Calculated properties

According to WC, Sn2CdPb3Se6 (No. 38) has a density of states within about 0.4 eV of the Fermi level of 0.071 states/eV per atom.
At the hybrid DFT (HSE06) level, SnSe2O6 (No. 14) (biaxially strained by +2.4% in the (100) plane) shows a lattice constant a of 4.874 Å, a lattice constant b of 8.785 Å, a lattice constant c of 7.367 Å, a density of 4.341 g/cm³, a mean distance to the nearest neighbour of 1.733 Å and a shortest distance from O to its first shell of neighbours of 1.688 Å. Experimentally, SnSe2O6 (P21/c) has a = 4.784, b = 8.529, c = 6.943 Å (single crystal, single-crystal X-ray diffraction, on the paper's own axes). Experimentally, unstrained SnSe2O6 (β, monoclinic, P21/c) has a density of 4.68 g/cm³ (single crystal, calculated from X-ray cell).
According to PET-OMat-S (machine-learned potential), Mo2Ti2C3 (No. 139) (remark: without LO-TO splitting) has a top optical phonon of 754 cm⁻¹.
According to DFT (PBEsol), Ga2InP2Sb (No. 44) (-1.5% uniaxial strain parallel to [010]) has an energy relative to the unstrained cell of 1.726 meV/atom and a uniaxial stress, positive in tension of -1.522 GPa.
According to v2-sregTM, InAuSb (No. 166) has a density of states within about 0.2 eV of the Fermi level of 0.392 states/eV per atom.
At the optB88-vdW level, MoHfC (No. 69) shows a density of states within about 0.2 eV of the Fermi level of 0.554 states/eV per atom.
At the PET-OMAD-S (machine-learned potential) level, Mg3TlN (Pm-3m) shows a shear modulus (Hill average) of 40.26 GPa, a Young's modulus (Hill average) of 102.0 GPa, an elastic constant C11 of 109.4 GPa, an elastic constant C12 of 54.43 GPa, an elastic constant C44 of 52.03 GPa and a Poisson's ratio (Hill average) of 0.266.
According to DFT-LDA, ZrHf3C4 (No. 221) has a volume of 12.1 Å³ per atom.
At the DFT (r2SCAN) level, ScWO4 (Cmmm) shows a lowest optical phonon at the zone centre (negative if imaginary) of 115.9 cm⁻¹.
According to hybrid DFT (HSE06), YScIn2N4 (I4/mmm) has a volume of 12.8 Å³ per atom.
At the hybrid DFT (HSE06) level, Ag2AcBSe3S (No. 1) (remark: without LO-TO splitting) shows a top optical phonon of 659 cm⁻¹.
At the r2SCAN+D3(BJ)-ATM level, K2RbFrOBr2 (No. 107) (at the lattice parameters of FrRbK2OI2) shows a static permittivity of 8.9.
At the hybrid DFT (HSE06) level, ZnAgZr (No. 187) shows an energy of formation of -0.15 eV per atom.
At the GFN1-xTB (tight binding) level, AlInP2 (No. 122) (biaxially strained by +3% in the (001) plane) shows a lowest optical phonon at the zone centre (negative if imaginary) of 73.38 cm⁻¹.
At the DFT (PBEsol) level, GaAlTl2S4 (No. 121) shows a density of states within about 0.2 eV of the Fermi level of 0.113 states/eV per atom.
According to optB88-vdW, Y2CuAgC (P4/mmm) has a lowest optical phonon at the zone centre (negative if imaginary) of 65.50 cm⁻¹.